DFT results

DFT-PBE run on argentic oxide in Pm-3n finished: V/N = 13.5 Å³ per atom; vs lab value: AgO (C2/c): volume = 13.33 Å³/atom (diffraction)
DFT-PBE run on CaLaMnH6 in F-43m finished: V/N = 10.4 Å³ per atom
DFT-r2SCAN run on Ba6Mg7H26 in Immm finished: V/N = 13.1 Å³ per atom
DFT-PBE run on manganese(II) tantalate in P42/mnm finished: V/N = 12.0 Å³ per atom; vs lab value: MnTa2O6 (Pbcn): volume = 11.71 Å³/atom (diffraction)
optB88-vdW run on AuAsTe in Pca21 finished: V/N = 26.6 Å³ per atom
DFT-r2SCAN run on YbRhAs in P-62m finished: V/N = 18.0 Å³ per atom
DFT-r2SCAN run on K7CaYFe in R-3m finished: V/N = 57.2 Å³ per atom
r²SCAN+rVV10 run on Cu2GaAlS4 in I-4 finished: V/N = 18.3 Å³ per atom
r²SCAN+rVV10 run on CdAlCl4 in P-1 finished: V/N = 26.7 Å³ per atom
DFT-r2SCAN run on LaZr2Zn6 in P6/mmm finished: V/N = 19.1 Å³ per atom
r²SCAN+U run on Ni3O4 in C2/m finished: V/N = 9.8 Å³ per atom
DFT-r2SCAN run on Na2Hf3BS4 in R-3m finished: V/N = 18.2 Å³ per atom